DFT results

According to r²SCAN+rVV10, Ti2WO7 (P-1) (no spin) has a volume per atom of 11 Å³/atom.
According to HSE06+D3, Bi4Te5 (C2/m, no. 12) has a calculated bandgap energy of 0.0 eV.
At the r²SCAN+rVV10 level, Mn3SiSe5 (P2221, no. 17) shows a volume per atom of 25 Å³/atom.
At the r²SCAN+rVV10 level, BiNi2Fe (Pmna, no. 53) shows a maximum local magnetic moment of 3.17 μB, a μ_0M of 0.71 T, an abs(P(E_F)) of 39 % and an energy of the lowest non-ferromagnetic order relative to the ferromagnetic state of 16 meV per magnetic atom.
According to DFT-r2SCAN, Mn2LiSbN (P4/mmm, no. 123) has a current spin polarization along the optimal direction of 16 %, a maximum altermagnetic spin splitting of 2.36 eV, an average altermagnetic (AM) splitting of opposite-spin bands of 0.591 eV and an energy by which the lowest altermagnetic ordering is favored over its best non-AM competitor of 45.1 meV per magnetic atom.
At the DFT-r2SCAN level, a (331) slab of HfCo2Ge (Fm-3m, no. 225) shows a surface energy σ of 2.3 J/m^2.
At the DFT-r2SCAN level, L10 NiFe shows a maximum local magnetic moment of 2.95 μB, a μ_0M of 1.84 T, an abs(P(E_F)) of 55 % and an energy of the lowest non-ferromagnetic order relative to the ferromagnetic state of 136 meV per magnetic atom. Experiment gives Fe0.5Ni0.5 (alloy, Fm-3m) an ordered moment of 2.54 μB (single crystal, for Fe, 300 K, disordered, neutron scattering). Experiment gives NiFe (Fm-3m) a saturation magnetisation of 1.596 T (298 K).
At the DFT-r2SCAN level, In7NiCo2 (I4/mmm, no. 139) shows a maximum local magnetic moment of 1.38 μB, a μ_0M of 0.00 T, an abs(P(E_F)) of 0.00 % and an energy of the lowest non-ferromagnetic order relative to the ferromagnetic state of -61 meV per magnetic atom.
At the the RPA on formation and cohesion (on r²SCAN's orbitals) level, SnLa3 (P63/mmc, no. 194) (remark: from white Sn) shows an E_f (RPA) of -0.48 eV atom⁻¹.
At the DFT-r2SCAN level, Co4H (Pm-3m) shows a volume per atom of 9 Å³/atom.
At the DFT-PBEsol level, Al4LaSi3 (R-3m, no. 166) shows a net spin moment of 0.0 μB/atom.
According to r²SCAN+rVV10, W3Se5S5 (P21) has a ΔE_f of -0.6 eV atom⁻¹.
According to DFT-r2SCAN, FeCrB8 (P21/c, no. 14) has a volume per atom of 7 Å³/atom.
At the r²SCAN+U+rVV10 level, V2WO7 (Imm2) shows a calculated bandgap energy of 0.7 eV.
At the DFT-HSE06 level, CuOsO3 (R-3c) shows a calculated bandgap energy of 0.9 eV.
According to r²SCAN+rVV10, a (100) slab of SiTeSe (P21/m, no. 11) has a work function Φ of 5.1 eV.
According to r²SCAN+rVV10, HoOCl (P4/ncc) has a ΔE_f of -3.5 eV atom⁻¹. Experimentally, HoOCl (P4/nmm) has a formation enthalpy of -996.3 kJ/mol (powder, average of published experimental values).
According to r²SCAN+U, MoZrO4 (I41/amd, no. 141) has a ΔE_f of -2.9 eV atom⁻¹.
At the r²SCAN+U level, NiSO4 (Pnma, no. 62) shows a volume per atom of 11 Å³/atom. In experiments on NiSO4 (Cmcm), the volume is 10.68 Å³/atom (diffraction).
According to DFT-r2SCAN, Ni4VTa (P4/mmm, no. 123) has a volumetric mass density of 10.64 g/cc, an energy relative to competing phases of 59 meV atom⁻¹, an atomisation energy per atom of 5.44 eV atom⁻¹ and a density of states at the Fermi energy of 0.44 per eV per atom.
At the DFT-r2SCAN level, Zn2Y2O5 (P21/c, no. 14) shows a volume per atom of 14 Å³/atom.
At the a test of r²SCAN's magnetic order (no splitting calculated) level, Mn2BaSb2 (I4/mmm, no. 139) shows an average altermagnetic splitting ⟨ΔE⟩ from HSE06 of 0.000 eV.
According to DFT-r2SCAN, Ti4MnC5 (I4/m) has a ΔE_f of -0.7 eV atom⁻¹.
According to DFT-HSE06, Be23Si5N22 (Pmm2, no. 25) has a calculated bandgap energy of 4.1 eV.